Simulation summary

Task: estimate the rev-vdW-DF2 result for WMoTe4 (space group P-6m2, hexagonal) (biaxially strained by -1.6% in the (0001) plane).
Answer: volume 25 Å3/atom

Task: estimate the DFT (PBEsol) result for CoRu (space group Pm-3m, cubic).
Answer: volume 12 Å3/atom

Q: What does DFT (PBEsol) give for Au7Cu (space group C2/m, monoclinic) (biaxially strained by +3% in the (100) plane)?
A: The volume is 17 Å3/atom.

Task: estimate the RPBE result for InAl2As3 (space group I-4m2).
Answer: volume 26 Å3/atom

Q: What does DFT (PBE) give for Sc2InAl2N5 (space group R-3m, rhombohedral) (uniaxially strained by -1% along [0001])?
A: The volume is 11 Å3/atom.

As measured, unstrained CoSi2 (Fm-3m) has a volume of 12.87 Å³/atom (diffraction).
Task: estimate the SevenNet-0 (machine-learned potential) result for fluorite-type CoSi2 (uniaxially strained by +1% along [111]).
Answer: volume 13 Å3/atom

Task: estimate the MACE-MPA-0 (machine-learned potential) result for MgZn7O8 (space group Amm2, orthorhombic).
Answer: volume 12 Å3/atom

Q: What does GFN1-xTB (tight binding) give for WMo3S8 (space group Imm2, orthorhombic) (biaxially strained by -1% in the (010) plane) (remark: doubtful: it relaxed to a cell whose proportions differ from the given one's by over 8%)?
A: The volume is 17 Å3/atom.

Q: What does DFT (PBEsol) give for VMo2NbO8 (space group Pmmm, orthorhombic) (at 12 GPa) (remark: doubtful)?
A: The volume is 10 Å3/atom.

Q: What does SevenNet-0+D3(BJ) (machine-learned potential) give for InGaSe2 (space group R3m, rhombohedral) (at 6 GPa)?
A: The volume is 24 Å3/atom.

Q: What does PET-MAD-S 1.6 (machine-learned potential) give for CsAgFCl (space group P4/mmm, tetragonal)?
A: The volume is 30 Å3/atom.

In experiments on Ni3Nb (I4/mmm), the volume is 12.14 Å³/atom (diffraction).
Q: What does SevenNet-l3i5 (machine-learned potential) give for γ''-Ni3Nb (space group I4/mmm)?
A: The volume is 12 Å3/atom.

Q: What does CHGNet 0.3.0 (machine-learned potential) give for PbSn3S4 (space group R-3m) (at 1.5 GPa)?
A: The volume is 25 Å3/atom.

Task: estimate the r2SCAN meta-GGA result for WTaIrPt (space group Pmm2).
Answer: volume 16 Å3/atom

Q: What does DFT (PBE) give for PbCaSn2O6 (space group I-42m, tetragonal)?
A: The volume is 13 Å3/atom.

Task: estimate the PBE+U result for NaTl2MnO3 (space group P4_2/mnm, tetragonal).
Answer: volume 19 Å3/atom

In the lab, NiSi (Pnma) shows a volume of 12.15 Å³/atom (diffraction).
Task: estimate the MACE-MPA-0 (machine-learned potential) result for B31 NiSi.
Answer: volume 12 Å3/atom

Task: estimate the DFT (PBEsol) result for TiTaSi4 (space group Amm2, orthorhombic).
Answer: volume 14 Å3/atom

In the lab, YN (Fm-3m) shows a volume of 14.65 Å³/atom (diffraction).
Task: estimate the MS2 result for rock-salt YN (space group Fm-3m).
Answer: volume 15 Å3/atom

Task: estimate the DFT (PBE) result for WVN2 (space group P6_3/mmc, hexagonal) (uniaxially strained by +1.2% along [11-20]).
Answer: volume 10 Å3/atom

In experiments on CsCl (Pm-3m), the volume is 35.04 Å³/atom (diffraction).
Task: estimate the r2SCAN meta-GGA result for α-CsCl (space group Pm-3m).
Answer: volume 36 Å3/atom

Q: What does PET-OMAD-S (machine-learned potential) give for MgGeN2 (space group P21/c) (-1% biaxial strain in the (010) plane)?
A: The volume is 12 Å3/atom.

Task: estimate the MACE-MPA-0 (machine-learned potential) result for La4MnFe3Si4 (space group P-4m2, tetragonal).
Answer: volume 20 Å3/atom

Q: What does PET-OMat-S (machine-learned potential) give for SnSi5C6 (space group P3m1)?
A: The volume is 11 Å3/atom.